Computed values

* PbO (space group P63/mmc), on the lattice of BaO: r2SCAN (remark: without LO-TO splitting) highest Γ-point phonon frequency 317 cm^-1
* stannite-type Cu2ZnSiTe4, -0.75% strain applied along the [110] axis: PBEsol energy difference ΔE with respect to the unstrained lattice 0.328 meV atom⁻¹, uniaxial stress (+ tensile, − compressive) -0.540 GPa
* MgTe (space group Fm-3m): PBEsol static relative permittivity 23 [experimental value: MgTe (β, wurtzite, P63mc): static permittivity 6.1]
* AgHfSb (space group P4/nmm): PBEsol density of states within about 0.2 eV of the Fermi energy 0.755 states/eV per atom, GH 16.68 GPa, VRH Young's modulus 46.76 GPa, C11 103.6 GPa, C12 45.23 GPa, C13 70.94 GPa
* ordered ZrSiSe0.75S0.25 (space group I4mm): SCAN+rVV10 formation energy per atom -1.2 eV/atom
* ZrVW (space group Imma): PBEsol formation energy per atom -0.1 eV/atom
* La2MoWN6 (space group Pm): PBEsol formation energy per atom -1.1 eV/atom
* Ca2ZnNi2 (space group Immm): LDA density of states within about 0.2 eV of the Fermi energy 0.509 states/eV per atom
* In3P2As (space group Imm2): PET-OMAD-S (machine-learned potential) formation energy per atom -0.2 eV/atom
* AlBN2 (space group Cm), -1.5% (001) biaxial strain: r2SCAN+rVV10 energy difference ΔE with respect to the unstrained lattice 7.590 meV atom⁻¹, half-trace of the in-plane stress tensor (compression negative) -8.893 GPa
* CdHg3Zn2Te6 (space group P3m1): Stillinger-Weber (force field) volume per atom 32 Å³/atom
* pseudobrookite-type Al2TiO5, +1.5% (100) biaxial strain: r2SCAN energy difference ΔE with respect to the unstrained lattice 3.879 meV atom⁻¹, half-trace of the in-plane stress tensor (compression negative) 3.933 GPa
* ordered Sc0.5In0.25Ga0.25N (space group R3m): PBEsol volume per atom 11 Å³/atom
* Sc2GeN (space group P63/mmc): MACE-MPA-0 (machine-learned potential) GH 70.59 GPa, VRH Young's modulus 176.1 GPa, C11 198.2 GPa, C12 66.49 GPa, C13 73.56 GPa, C33 222.4 GPa
* Mg2AlNO2 (space group Cmc21): HSE06 formation energy per atom -2.3 eV/atom
* ordered In0.5Ga0.5Se (space group P3m1), under +3% shear between [11-20] and [0001]: rVV10 energy difference ΔE with respect to the unstrained lattice 0.731 meV atom⁻¹, shear stress τ 0.271 GPa
* Ba2HfO4 (space group I4/mmm): PET-OMAD-S (machine-learned potential) volume per atom 16 Å³/atom
* CaMg6Sc (space group P-6m2), in the CaMg6Y lattice: AM05 density of states within about 0.2 eV of the Fermi energy 0.808 states/eV per atom
* Zn6Se5O (space group P31m): r2SCAN Tr(κL)/3 at 300 K 9.029 W m⁻¹ K⁻¹, phonon thermal conductivity perpendicular to the c-axis at 300 K 8.736 W m⁻¹ K⁻¹, lattice thermal conductivity κL along c at 300 K 9.614 W m⁻¹ K⁻¹, orientation-averaged phonon thermal conductivity at 300 K for isotopically pure material 9.346 W m⁻¹ K⁻¹
* LuCoBN (space group P4/nmm), in the YCoBN lattice: PBEsol+DMFT maximum PM-phase persistent d-shell moment 0.106 μ_B, max. instantaneous d moment 1.425 μ_B, effective mass enhancement 1.338
* Zr3Cu3SiGe2 (space group P-62m): PBEsol density of states within about 0.2 eV of the Fermi energy 0.529 states/eV per atom, GH 83.57 GPa, VRH Young's modulus 211.0 GPa, C11 231.1 GPa, C12 95.21 GPa, C13 110.6 GPa
* Li2PbGeS4 (space group I-42m), +2.4% strain applied along the [001] axis: HLE16 relative permittivity εr (electronic contribution, averaged over directions) 5.543, orientationally averaged refractive index in the long-wavelength limit 2.354, optical anisotropy Δn (ne − no) -0.027
* CdO (space group Fm-3m): PET-OMat-S (machine-learned potential) volume per atom 14 Å³/atom [experimental value: volume 12.95 Å³/atom (diffraction)]
* Ca3Ag2Ga (space group P4/mmm): HSE06 volume per atom 26 Å³/atom